Simulation summary

K2TeO4 (I4/mmm, no. 139); r2SCAN; volume: 14.9 Å^3/atom; vs experiment: K2TeO4 (Pnma): volume 18.52 Å³/atom (diffraction)
Fe2SiGe (P4/mmm); sX-LDA; DOS within ~0.4 eV of E_F: 0.130 states/eV per atom